Calculated properties

A neutral Zr vacancy (next to 3 C and 3 N) in Hf3Zr3C4N2 in P-3m1 (36-atom cell, from the pure elements) was studied in r2SCAN+D3(BJ)-ATM, where its defect formation energy equals 6.7 eV. Within HSE06 hybrid DFT, the (010) face of Ag3SiTe4 in Pmn21 (7.6 Å thick layer) is found to have a work function of 5.6 eV. CdCu2S4Si in Pmn21 was studied in r2SCAN meta-GGA, where its atomic volume equals 19 A^3/atom. As measured, CdCu2S4Si (Pmn21) has a volume of 19.24 Å³/atom (diffraction). Au2BrCs3 in P4/mmm was studied in GGA-PBEsol, where its static k value equals 9. Within GGA-PBEsol, the (001) surface of Sc5Sb4Se in Immm (10.1 Å film) is found to have an electronic DOS in a window of about ±0.2 eV centered on the Fermi energy of 0.440 states/eV per atom. Within PBEsol+D3, germanium replacing aluminum (site 1 of 2) in Al2As6BGa3 in P3m1 (site fraction 1/6) (remark: doubtful: it includes the strain energy of another functional's geometry) is found to have a ΔE_sub of 1.6 eV. The (001) face of IrLaZn in Pnma (12.3 Å thick layer) was studied in HSE06 hybrid DFT, where its work function equals 2.4 eV. Co3Ir3NbW in Amm2 was studied in HSEsol, where its electronic DOS in a window of about ±0.4 eV centered on the Fermi energy equals 0.282 states/eV per atom, its spin polarization around the Fermi energy equals 4.93 % and its largest local magnetic moment (spin contribution) equals 1.755 Bohr magnetons. Cobalt replacing scandium in NaCl-type scandium monosulfide (site fraction 1/16) was studied in PBEsol+DMFT, where its largest screened d-shell local moment in the paramagnetic phase equals 0.128 Bohr magnetons and its maximum equal-time d-shell moment equals 1.366 Bohr magnetons. Within GGA-PBEsol, AlCuSTe in Ama2 is found to have an atomic volume of 22 A^3/atom. The (001) face of Ag2Mg4Sr in P42/mnm (11.4 Å thick layer) was studied in SCAN+rVV10, where its work function equals 3.6 eV. A neutral tellurium monovacancy in In3Te3Y10 in P-62m (32-atom supercell, referenced to the pure elements) was studied in HSE06 hybrid DFT (remark: doubtful: it includes the strain energy of another functional's geometry), where its defect formation energy equals 4.3 eV. Within GGA-PBEsol, a neutral titanium monovacancy (site 2 of 2) in AlCuTi6 in P-6m2 (simulation box of 24 atoms) is found to have an electronic DOS in a window of about ±0.4 eV centered on the Fermi energy of 1.315 states/eV per atom. The (110) face of Ca2Mg3Y in P4/mmm (5.4 Å thick layer) was studied in PET-OMat-S (machine-learned potential), where its surface energy per unit area equals 0.6 J m⁻². Scandium replacing niobium in NbTa2W5 in P-4m2 (site fraction 1/4) was studied in r2SCAN+SOC, where its electronic DOS in a window of about ±0.4 eV centered on the Fermi energy equals 0.594 states/eV per atom. Within DFT-LDA, the (100) face of CuGaZn3 in Cmcm (4.3 Å thick layer) is found to have a work function of 4.7 eV. Within HSE06 hybrid DFT, Co substituting for C (site 1 of 2) in graphite (C) in P63/mmc (2.08% Co) is found to have a calculated ε(lowest unoccupied) − ε(highest occupied) of 0.000 eV. Within r2SCAN meta-GGA, a neutral nickel-on-antimony antisite defect in NiO2Sb in C2221 (32-atom supercell, referenced to the pure elements) is found to have a defect formation energy of 0.7 eV. The (010) face of BeHgTe3Zn in Imm2 (6.4 Å thick layer) was studied in HSE06 hybrid DFT, where its calculated min. direct gap equals 1.858 eV. Within HSE06 hybrid DFT, lead replacing copper in rhombohedral perovskite CuLaO3 (site fraction 1/8) (remark: doubtful: the cells may differ in a second way, such as a distortion that only some of them made, so their differences needn't come from the stated change) is found to have a ΔE_sub of -2.4 eV. A 2D sheet of GaSnTe in R-3m (layer number N = 1) was studied in vdW-DF3-opt1, where its electronic DOS in a window of about ±0.2 eV centered on the Fermi energy equals 0.143 states/eV per atom. Within r2SCAN meta-GGA, Rb2LiTiCl6 in P-3m1 is found to have a magnetization M of 0.1 μB per atom. A neutral Au interstitial in Au9CuIn2 in P4/mmm (24-atom cell) was studied in GGA-PBEsol, where its electronic DOS in a window of about ±0.4 eV centered on the Fermi energy equals 0.305 states/eV per atom. A neutral nitrogen monovacancy in In2NSc6 in Fm-3m (36-atom supercell, referenced to the pure elements) was studied in optPBE-vdW (remark: doubtful: it includes the strain energy of another functional's geometry), where its defect formation energy equals 4.7 eV. The (101) surface of Fe6Co2N in I4/mmm (8.2 Å film) was studied in HSE06 hybrid DFT, where its work function equals 4.6 eV. Hf substituting for Ta in TaW2Mo in P4/mmm (1 in 8) was studied in r2SCAN meta-GGA, where its lattice parameter a equals 3.193 Å, its lattice parameter c equals 6.414 Å, its avg. dopant–NN distance (8 neighbors) equals 2.818 Å and its relative change in mean atomic volume equals 0.456 %. A neutral scandium-on-selenium antisite defect (next to 1 Ca and 5 Sc) in CaScSe2 in P4/nmm (simulation box of 32 atoms) was studied in r2SCAN meta-GGA, where its electronic DOS in a window of about ±0.4 eV centered on the Fermi energy equals 0.452 states/eV per atom. Within r2SCAN meta-GGA, ordered Sn4As3Se0.5S0.5 in Immm is found to have an atomic volume of 24 A^3/atom. Cadmium replacing gallium (site 5 of 6) in AlAs2Ga6P5 in P1 (site fraction 1/12) was studied in EV93, where its calculated largest spacing between adjacent energy levels near the Fermi level equals 1.711 eV and its calculated ε(lowest unoccupied) − ε(highest occupied) equals 0.000 eV. Within HISS, a neutral Nb vacancy (6-fold site) in LiBa5Nb4O15 in R-3m (25-atom cell) is found to have an electronic DOS in a window of about ±0.4 eV centered on the Fermi energy of 0.634 states/eV per atom. Mn4P2Sc in P42/mnm was studied in r2SCAN+rVV10 (remark: doubtful: it includes the strain energy of another functional's geometry), where its enthalpy of formation equals -0.6 eV per atom. Niobium replacing hafnium in ordered Hf0.75Ti0.25S2 in R-3m (site fraction 1/12) was studied in r2SCAN+D3(BJ) (remark: doubtful), where its net spin magnetization integrated over the cell equals 0.482 Bohr magnetons and its largest local magnetic moment (spin contribution) equals 0.127 Bohr magnetons.